Calculated properties

Sc₂BiSbSe₂ in P4mm, No. 99 | DFT-LDA | volume: 23 Å³ per atom
RbO2Cl in Cmcm, +1% biaxial strain in the (001) plane, other dimensions held | DFT-LDA | calculated band gap: 1.9 eV
RhAs₂ in P2₁/c, No. 14 | evGW0@r²SCAN | calculated band gap: 0.9 eV [experimental value: optical gap 1.15 eV (powder, 298 K, diffuse reflectance)]
CuGe₂As₃ in Cc, No. 9, with the lattice vectors of CuSn₂As₃ | PET-MAD-S 1.6 (machine-learned potential) | lowest optical phonon at the zone centre (negative if imaginary): 66.33 cm⁻¹
InGa2Al3As4Sb2 in Cm | r²SCAN (remark: without LO-TO splitting) | top optical phonon: 357 cm⁻¹
K₃Ta₂AsO₉ in P3̄m1, No. 164 | r²SCAN | volume: 12 Å³ per atom
Ge5Si2C in P3m1 | r²SCAN | lowest optical phonon at the zone centre (negative if imaginary): 63.23 cm⁻¹
TaNb₇Pt₄ in I4mm, No. 107 | optB88-vdW | density of states within about 0.4 eV of the Fermi level: 0.826 states/eV per atom
LiCdAlS₃ in Cm, No. 8 | GGA-PBEsol | lowest optical phonon at the zone centre (negative if imaginary): 69.42 cm⁻¹ | mean electronic relative permittivity: 4.969 | long-wavelength refractive index (mean over directions): 2.229
BeMg3O4 in I-42m | GGA-PBEsol | volume: 10 Å³ per atom
Mo4ZnSiC2 in P-6m2 | optB88-vdW (remark: doubtful: the average over energy may be far from the value at the Fermi level itself, and can even change the other way) | density of states within about 0.2 eV of the Fermi level: 0.483 states/eV per atom
chalcopyrite CdGeAs2 in I-42d, +3.6% shear strain between [001] and [110] | r²SCAN | lowest optical phonon at the zone centre (negative if imaginary): 46.39 cm⁻¹
Ti3Mg2 in R-3m, -0.8% biaxial strain in the (0001) plane | LDA+SOC | density of states within about 0.2 eV of the Fermi level: 1.546 states/eV per atom | largest spin moment on one atom: 0.630 μB | largest orbital moment on one atom, in size: 0.013 μB
AgInSnTe₄ in I4̄, No. 82 | r²SCAN | mean electron mass: 0.12 electron masses
ZrTi₂NbGe₂ in P4mm, No. 99 | optPBE-vdW | density of states within about 0.2 eV of the Fermi level: 0.815 states/eV per atom
Cu₂CdSiS₄ in Pmn2₁, No. 31, +0.75% uniaxial deformation along [010] | GW (G0W0 from r²SCAN) (remark: doubtful: the differences between the cells may be largely numerical noise or rounding) | calculated band gap: 1.9 eV [experimental value: unstrained Cu2CdSiS4 (orthorhombic, Pmn21): band gap 2.45 eV]
CuGeBi in F-43m | DFT-LDA | density of states within about 0.2 eV of the Fermi level: 0.324 states/eV per atom | mean Fermi velocity: 6.942 10⁵ m/s | elastic constant C11: 130.4 GPa | elastic constant C12: 57.56 GPa | elastic constant C44: -1.33 GPa
Mg₂Sc₂Cu in I4/mmm, No. 139, -0.5% uniaxial deformation along [100] | HSE03 | density of states within about 0.2 eV of the Fermi level: 0.479 states/eV per atom
Mg₂Pd₃Sb in P3̄m1, No. 164, under biaxial strain of +2.4% in the (0001) plane | GGA-PBEsol (remark: without LO-TO splitting) | top optical phonon: 268 cm⁻¹
rock-salt ScSe in Fm3̄m, No. 225, under biaxial strain of +1.5% in the (110) plane | HSE | density of states within about 0.2 eV of the Fermi level: 0.485 states/eV per atom | mean Fermi velocity: 8.186 10⁵ m/s | energy relative to the unstrained cell: 4.430 meV/atom | mean in-plane stress, positive in tension: 2.095 GPa
YSc₂AlN₄ in Cmmm, No. 65, under biaxial strain of +1.2% in the (010) plane | r²SCANh | calculated band gap: 1.3 eV
LaLuNb₂O₈ in Cm, No. 8, under biaxial strain of -1% in the (001) plane | GGA-PBEsol | volume: 13 Å³ per atom
V₂Pt₃Zn in P4/mmm, No. 123, -0.75% uniaxial deformation along [001] | r²SCAN | calculated band gap: 0.0 eV
KAuICl in Cm | DSH | calculated band gap: 6.2 eV
Sr₂Cd₃O₅ in Immm, No. 71 | r²SCAN | volume: 15 Å³ per atom
Hf₆MoWCo₄ in I4/mmm, No. 139 | PET-OMat-S (machine-learned potential) | energy of formation: -0.3 eV per atom
TiRu₃O₈ in Immm, No. 71 | r²SCAN | lattice constant a: 5.883 Å | lattice constant b: 6.537 Å | lattice constant c: 6.540 Å | density: 6.326 g/cm³ | mean distance to the nearest neighbour: 1.929 Å
β-HgS in F-43m | rev-vdW-DF2 | volume: 26 Å³ per atom [experimental value: volume 25.05 Å³/atom (diffraction)]
BaMgRh₂N₂ in P4/mmm, No. 123 | HSE | lowest optical phonon at the zone centre (negative if imaginary): -118.7 cm⁻¹
HfSn₃SSe₇ in P3m1, No. 156, (0001) biaxial strain, ε∥ = +2.4%, ε⊥ = 0 | r²SCAN+D3(BJ) | energy relative to the unstrained cell: 12.84 meV/atom | mean in-plane stress, positive in tension: 3.162 GPa
Ca₄Ir₂InGaN₂ in I4/mmm, No. 139 | HISS | density of states within about 0.4 eV of the Fermi level: 0.371 states/eV per atom | highest zone-centre vibration of the computed cell: 810.4 cm⁻¹
ilmenite NiTiO3 in R-3, -1.5% uniaxial strain along [0001] | rigid-ion Morse (force field) (remark: not the ground state; without LO-TO splitting) | top optical phonon: 813 cm⁻¹ [experimental value: unstrained NiTiO3 (R-3): highest zone-centre phonon 705 cm⁻¹ (powder, Raman spectroscopy)]